DFT results

formula; space group; system; method; remark; result; expt.
BeS; P63mc; -; DFT (r2SCAN); -; "rigidity modulus 70 GPa; elastic modulus 169 GPa"; -
In2Si2O7; C2/m, monoclinic; -; hybrid DFT (HSE06); -; net magnetization 0.00 Bohr magnetons per atom; -
TaLuC2; R-3m, rhombohedral; -; G₀W₀@r2SCAN; -; "τ_e at 2 eV (G₀W₀) 14.7 fs; single-shot GW inelastic MFP of excited electrons at 2 eV 8.6 nm; single-shot GW inelastic MFP of excited electrons at 5 eV 2.3 nm; G0W0 hole lifetime at 2 eV 10.5 fs; hole λ_inel (2 eV, G₀W₀) 4.8 nm"; -
GaSbTe; Pnma; (201) surface; r2SCAN+rVV10; may be polar; surface energy γ 0.53 J m⁻²; -
Mn2HTe; P2_1, monoclinic; -; DFT (r2SCAN); -; formation energy from the elements -0.23 eV atom⁻¹; -
YLuAsTe; R3m, rhombohedral; -; r2SCAN+rVV10; -; average volume per atom 25.7 Å^3/atom; -
YNiAl2; Cmcm; (041) surface, no spin; DFT (r2SCAN); -; work function φ 3.73 eV; -
Ta2Lu5Rb3O14; Cmcm, orthorhombic; -; r2SCANh; -; net magnetization 0.00 Bohr magnetons per atom; -
Ta2Bi4O11; P-1, triclinic; -; Boltzmann equation in r2SCAN; -; "wave-like tunneling fraction of the lattice thermal conductivity at 300 K from the Boltzmann transport equation with r2SCAN 50.02 %; ratio of the largest to the smallest principal lattice thermal conductivity at 300 K calculated with r2SCAN 1.6; minimum over directions of the r2SCAN lattice thermal conductivity (LTC) at 300 K 1.20 W/m-K; mode-averaged phonon linewidth normalized by frequency at 300 K with the r2SCAN meta-GGA 6.0 %; directionally averaged lattice thermal conductivity κ_L at 300 K from the r2SCAN phonon BTE 1.56 W/m-K"; -
Ti3GeO; Cmcm; -; DFT (r2SCAN); -; net magnetization 0.00 Bohr magnetons per atom; -
NbLi3O4; Pmn2_1, orthorhombic; -; DFT (r2SCAN); -; average volume per atom 11.2 Å^3/atom; NbLi3O4 (C2/m): volume 9.39 Å³/atom (20 K, diffraction)
CrSi2-type Al2W (10-10); -; -; DFT (r2SCAN); -; surface energy γ 1.64 J m⁻²; -